When SrMnBi2 (space group I-4m2) (+0.75% uniaxial strain along [110]) is calculated with DFT-PBEsol, the maximum local spin moment is 3.721 μB, the E(ε) − E(0) is 0.370 meV/atom and the uniaxial tensile stress (negative in compression) is 0.611 GPa. Experimentally, unstrained SrMnBi2 (I4/mmm) has an ordered moment of 3.75 μB (single crystal, for Mn, 10 K, single-crystal neutron diffraction).
We ran PBE+U on KNiAsO4 (space group R-3) and found that its maximum local spin moment is 1.790 μB. Experimentally, it has an ordered moment of 1.8 μB (for Ni, neutron powder diffraction).
When Ta2O5 (space group Pmm2) (under uniaxial strain of +1% in the [001] direction, other dimensions fixed) is calculated with DFT-PBEsol, the effective mass of electrons is 0.57 m0.
We ran vdW-DF on cubic perovskite SrTiO3 (under uniaxial strain of +2% in the [001] direction, other dimensions fixed) and found that its minimum optical phonon frequency ω_min at the Γ point (imaginary modes negative) is -237.5 cm⁻¹.
We ran DFT-PBEsol on rocksalt LuSe (space group Fm-3m) and found that its lattice parameter a is 5.548 Å, its density ρ is 9.876 g/cc and its mean distance to the closest neighbouring atom is 2.774 Å. In experiments on it, a = 5.572 Å (NaCl type, 298 K).
We ran DFT-PBE on a sheet of SnCdO2 and found that its calculated bandgap is 1.67 eV.
We ran PBE+D3(BJ) on MoSSe (space group P-6m2) (-1.5% biaxial strain in the (0001) plane) and found that its harmonic mean of the directional hole effective masses is 0.885 m0, its E(ε) − E(0) is 7.093 meV/atom and its average in-plane normal stress (+ tensile, − compressive) is -3.983 GPa.
When PtGe3Se2Te2 (space group C2/m) is calculated with DFT-PBEsol, the density ρ is 7.813 g/cc, the mean distance to the closest neighbouring atom is 2.712 Å, the lattice parameter a is 13.13 Å, the b-axis lattice constant is 4.006 Å, the lattice constant c is 6.774 Å and the conventional unit cell angle β is 99.70 degrees.
We ran SevenNet-0 (machine-learned potential) on Na2Mg2CO (space group R3m) and found that its volume is 15.6 Å3/atom.
We ran PBE+U on NaSiVO5 (space group C2/c) and found that its lattice parameter a is 6.654 Å, its b-axis lattice constant is 8.584 Å, its lattice constant c is 7.088 Å and its conventional unit cell angle β is 115.5 degrees.
When trigonal Se (at a pressure of 6 GPa) is calculated with PBE+D3, the volume is 21.6 Å3/atom. As measured, Se (P3221) at ambient pressure has a volume of 27.10 Å³/atom (diffraction).
We ran PET-OMat-S (machine-learned potential) on InGaNAs (space group R3m) and found that its heat of formation is 0.18 eV atom⁻¹.
When ordered Mg0.75Zn0.25O (space group Cmmm) (under uniaxial strain of -0.8% in the [010] direction) is calculated with rigid-ion Morse (force field) (remark: without LO-TO splitting), the maximum zone-center phonon frequency (no LO-TO splitting) is 708 cm⁻¹.
We ran DFT-r2SCAN on Ti8CN3 (space group P2/m) (under uniaxial strain of +1.5% in the [010] direction) and found that its lattice parameter a is 4.950 Å, its b-axis lattice constant is 3.101 Å, its lattice constant c is 9.879 Å, its density ρ is 4.785 g/cc, its mean distance to the closest neighbouring atom is 2.076 Å and its shortest C–neighbor distance in the first coordination shell is 2.095 Å.
When monoclinic ZrO2 (space group P21/c) (-1.5% biaxial strain in the (010) plane) is calculated with DFT-PBE, the calculated smallest valence-to-conduction band gap at the same k-point is 3.680 eV. Measurements on unstrained ZrO2 (monoclinic, P21/c) find a smallest direct gap of 5.3 eV (electron energy loss spectroscopy).
When IrRhCo8 (space group P3m1) (-0.75% (0001) biaxial strain) is calculated with DFT-PBE, the net magnetic moment μ is 1.40 μB per atom.
We ran vdW-DF on TaV2WCN3 (space group P3m1) and found that its calculated bandgap is 0.00 eV.
We ran DFT-PBEsol on LiRhAl2 (space group Fm-3m) (+2% biaxial strain in the (001) plane, other dimensions held) and found that its minimum optical phonon frequency ω_min at the Γ point (imaginary modes negative) is 191.7 cm⁻¹.
When Ca2Co2In (space group C2) is calculated with DFT-PBE, the maximum local spin moment is 0.910 μB.
We ran DFT-HSE06 on ordered Ge0.875Si0.125 (space group Pmm2) (+3% biaxial strain parallel to (100), zero out-of-plane strain) and found that its calculated smallest valence-to-conduction band gap at the same k-point is 0.334 eV.
We ran rev-vdW-DF2 on CuGe2SnO5 (space group P3m1) and found that its density of states within about 0.2 eV of the Fermi energy is 0.246 states/eV per atom, its spin polarization near EF is -32.21 % and its maximum local spin moment is 0.132 μB.
We ran DFT-PBE on AsTe (space group Fm-3m) (+0.5% (111) biaxial strain) and found that its volume is 26.2 Å3/atom.
When 312 MAX phase Ti3C2Ge is calculated with SCAN, the density of states within about 0.4 eV of the Fermi energy is 0.306 states/eV per atom.
When GeBi2Te4 (space group R-3m) (+2% biaxial strain parallel to (0001), zero out-of-plane strain) is calculated with rev-vdW-DF2, the mean distance to the closest neighbouring atom is 3.078 Å, the shortest Bi–neighbor distance in the first coordination shell is 3.097 Å and the longest Bi bond length in the first coordination shell is 3.300 Å.